Simulation summary

CoRu [Pm, no. 6] was studied in SevenNet-l3i5 (machine-learned potential), where its cell volume per atom equals 12.4 Å³ per atom.
Within PBE+D3(BJ), Sc2S2Se [P-3m1] is found to have a cell volume per atom of 27.0 Å³ per atom.
Zr₂HfCN₂ [I4mm, no. 107] (+0.8% biaxial strain in the (001) plane) was studied in MACE-MPA-0 (machine-learned potential), where its cell volume per atom equals 12.4 Å³ per atom.
Within rev-vdW-DF2, GaCrS₂Br₂ [Pmm2, no. 25] is found to have a cell volume per atom of 22.7 Å³ per atom.
copper(I) aluminate (CuAlO₂) [P4/mmm, no. 123] (at 12 GPa) was studied in GGA-PBE, where its cell volume per atom equals 9.9 Å³ per atom. Experimentally, CuAlO2 (R-3m) at ambient pressure has a volume of 10.04 Å³/atom (diffraction).
GaSc₂N₃ [C2/m, no. 12] was studied in GGA-PBEsol, where its cell volume per atom equals 10.7 Å³ per atom.
Within SevenNet-l3i5 (machine-learned potential), Fe2PtNi5 [P4/mmm] is found to have a cell volume per atom of 11.8 Å³ per atom.
InGaSeTe [Ima2] (-0.75% biaxial strain in the (001) plane) was studied in GGA-PBE, where its cell volume per atom equals 29.0 Å³ per atom.
Within SevenNet-l3i5 (machine-learned potential), ordered CuTa₀.₅Nb₀.₅O₃ [R3, no. 146] (at 6 GPa) is found to have a cell volume per atom of 11.1 Å³ per atom.
Within GGA-PBE, Co₃Ca₂P₄ [I4/mmm, no. 139] is found to have a cell volume per atom of 15.5 Å³ per atom.
Within r2SCAN meta-GGA, hexagonal GaPtMn [P6₃/mmc, no. 194] (no spin) is found to have a cell volume per atom of 13.6 Å³ per atom. In experiments on GaPtMn (P63/mmc), the volume is 15.08 Å³/atom (diffraction).
Within GGA-PBEsol, LaH₂F [P6/mmm, no. 191] (+1% uniaxial strain along [11-20]) is found to have a cell volume per atom of 17.2 Å³ per atom.
Cr₇NaO₁₂ [Im3̄, no. 204] was studied in PBE+U, where its cell volume per atom equals 10.3 Å³ per atom.
Sn₂PbBaO₆ [Pm, no. 6] was studied in MACE-MPA-0 (machine-learned potential), where its cell volume per atom equals 14.5 Å³ per atom.
Within GGA-PBE, ordered PbHf₀.₅Ti₀.₅O₃ [R3m, no. 160] is found to have a cell volume per atom of 13.6 Å³ per atom.
Within PET-OMat-S (machine-learned potential), ZnMn [Pm3̄m, no. 221] is found to have a cell volume per atom of 13.6 Å³ per atom. In experiments on it, the volume is 14.47 Å³/atom (diffraction).
Sn₃Ga [Fm3̄m, no. 225] (at 6 GPa) was studied in GGA-PBE, where its cell volume per atom equals 23.6 Å³ per atom.
ZrMo₂N₃ [P3̄m1, no. 164] was studied in PET-MAD-S 1.6 (machine-learned potential), where its cell volume per atom equals 10.6 Å³ per atom.
Within GGA-PBEsol, GeSi4C5 [I-4] is found to have a cell volume per atom of 10.6 Å³ per atom.
In₂Sn₂Ni₃ [C2/m, no. 12] was studied in r2SCAN meta-GGA, where its cell volume per atom equals 17.8 Å³ per atom.
ordered Sn₀.₃Ge₀.₇ [R3m, no. 160] was studied in GFN1-xTB (tight binding), where its cell volume per atom equals 26.6 Å³ per atom.
ordered Hf₀.₂₅Zr₀.₅Ti₀.₂₅Se₂ [P4̄2m, no. 111] was studied in MACE-MPA-0 (machine-learned potential), where its cell volume per atom equals 23.7 Å³ per atom.
HfSiC₂ [P6₃mc, no. 186] was studied in PET-OMAD-S (machine-learned potential), where its cell volume per atom equals 13.1 Å³ per atom.
InPdYO₄ [I4mm, no. 107] was studied in MACE-MPA-0 (machine-learned potential), where its cell volume per atom equals 12.9 Å³ per atom.
Within GGA-PBEsol, Tl₂SbBi [P4/mmm, no. 123] (-2% uniaxial strain along [001]) is found to have a cell volume per atom of 28.8 Å³ per atom.
Within GGA-PBEsol, wurtzite zinc(II) selenide [P6₃mc, no. 186] is found to have a cell volume per atom of 22.3 Å³ per atom. Experimentally, it has a volume of 22.39 Å³/atom (diffraction).
Within WC, lithium niobite (LiNbO₂) [P6₃/mmc, no. 194] (+1% biaxial strain in the (0001) plane) is found to have a cell volume per atom of 9.7 Å³ per atom. When unstrained LiNbO2 (P63/mmc) is measured, the volume is 9.66 Å³/atom (diffraction).
Within MACE-MPA-0 (machine-learned potential), Cu₄NiCo₃ [C2, no. 5] (-0.5% biaxial strain in the (100) plane) is found to have a cell volume per atom of 11.4 Å³ per atom.
Ba3HfSn2O9 [Cmmm] was studied in GGA-PBE, where its cell volume per atom equals 14.6 Å³ per atom.
Within GGA-PBE, LuYSi₂O₇ [C2, no. 5] (-1.6% biaxial strain in the (001) plane) is found to have a cell volume per atom of 12.9 Å³ per atom.
ordered BeSn₀.₅Si₀.₅N₂ [Ama2, no. 40] was studied in AM05, where its cell volume per atom equals 9.7 Å³ per atom.
ordered Ge₀.₅Sn₀.₅S₀.₅Se₀.₅ [R3m, no. 160] (at 2 GPa) was studied in PET-MAD-S 1.6 (machine-learned potential), where its cell volume per atom equals 23.4 Å³ per atom.